In experiments on In0.5Al0.5N (alloy, wurtzite, P63mc), the optical gap is 2.56 eV (film, sputtered on sapphire, degenerate n-type 10^20-10^21 cm-3, Burstein-Moss shifted).
Q: What does GGA-PBE give for ordered In0.5Al0.5N (R3m, rhombohedral) (under biaxial strain of +3% in the (0001) plane)?
A: The theoretical smallest direct gap is 0.839 eV.

Task: estimate the HSE result for ClCsO3 (R3m, rhombohedral) (using the RbO3Cl cell parameters).
Answer: theoretical smallest direct gap 6.704 eV

Measurements on unstrained GaP (zincblende, F-43m) find a smallest direct gap of 2.8 eV (0 K).
Task: estimate the GW (G0W0 from PBEsol) result for gallium monophosphide (under biaxial strain of +1% in the (001) plane).
Answer: theoretical smallest direct gap 2.571 eV

Measurements on unstrained C (diamond, Fd-3m) find a smallest direct gap of 7.3 eV.
Task: estimate the GW (G0W0 from PBE) result for cubic diamond (carbon) (under biaxial strain of +2% in the (001) plane).
Answer: theoretical smallest direct gap 6.807 eV

When CdGa2Se4 (I-4) is measured, the smallest direct gap is 2.32 eV (thiogallate, 300 K, allowed transition, optical).
Q: What does PBE0@PBE give for defect chalcopyrite cadmium selenogallate (I-4, tetragonal)?
A: The theoretical smallest direct gap is 2.969 eV.

When unstrained GaAs (zincblende, F-43m) is measured, the band gap is 1.4 eV.
Task: estimate the PW91 result for gallium monoarsenide (under biaxial strain of +1.5% in the (111) plane) (remark: doubtful: the gap is so narrow that the bands may be crossed or inverted).
Answer: theoretical smallest direct gap 0.119 eV

Task: estimate the r²SCAN result for α-germanium(II) telluride (R3m, rhombohedral) (under 3 GPa pressure).
Answer: theoretical smallest direct gap 0.506 eV

Q: What does GGA-PBEsol give for Al2GaN4Sc (P-42m, tetragonal) (under biaxial strain of +2.4% in the (001) plane)?
A: The theoretical smallest direct gap is 3.145 eV.

Measurements on CdSe (P63mc) at ambient pressure find a band gap of 1.7 eV (300 K).
Task: estimate the PBE0 result for hexagonal cadmium(II) selenide (under 0.5 GPa pressure).
Answer: theoretical smallest direct gap 2.080 eV

When CsCl (Pm-3m) is measured, the band gap is 8.2 eV.
Task: estimate the GW (G0W0 from PBE) result for alpha-caesium chloride.
Answer: theoretical smallest direct gap 7.891 eV

Task: estimate the HSEsol result for Cd2P2Sr (P-3m1, trigonal) (using the SrZn2P2 cell parameters).
Answer: theoretical smallest direct gap 1.718 eV

In experiments on unstrained InP (sphalerite, F-43m), the band gap is 1.35 eV (at Γ).
Q: What does GW (G0W0 from PBEsol) give for indium monophosphide (under biaxial strain of -1.5% in the (111) plane)?
A: The theoretical smallest direct gap is 1.219 eV.

As measured, MgO (Fm-3m) has a band gap of 7.7 eV (rock salt).
Q: What does HSE06@PBE give for magnesium monoxide?
A: The theoretical smallest direct gap is 6.467 eV.

Measurements on unstrained ZnS (sphalerite, F-43m) find a band gap of 3.6 eV.
Q: What does GW (G0W0 from PBE) give for zinc monosulfide (F-43m, cubic) (using the ZnSe cell parameters)?
A: The theoretical smallest direct gap is 2.618 eV.

In experiments on BP (F-43m), the smallest direct gap is 4.25 eV (film, photo- and electroreflectance).
Task: estimate the GW (G0W0 from PBEsol) result for zinc blende boron monophosphide (F-43m, cubic) ((111) plane strained biaxially by -4.5%, remaining dimensions unchanged).
Answer: theoretical smallest direct gap 3.614 eV

Task: estimate the GW (G0W0 from PBE) result for antifluorite Na2Se (Fm-3m).
Answer: theoretical smallest direct gap 3.641 eV